crystal  symmetry  experiment  theory  result
Mg2ZrSnO6  P4/mmm, tetragonal  -  SevenNet-l3i5 (machine-learned potential)  volume 13.6 Å³/atom
Ba2ZnMoO6  Fm-3m  -  GGA-PBE  calculated smallest direct gap 2.323 eV
Sc4Te  P-421c  -  PET-OMat-S (machine-learned potential)  volume 25.0 Å³/atom
rock-salt RbH  Fm-3m  bulk modulus 10 GPa (powder, high-pressure X-ray diffraction)  PET-OMAD-S (machine-learned potential)  bulk modulus 15 GPa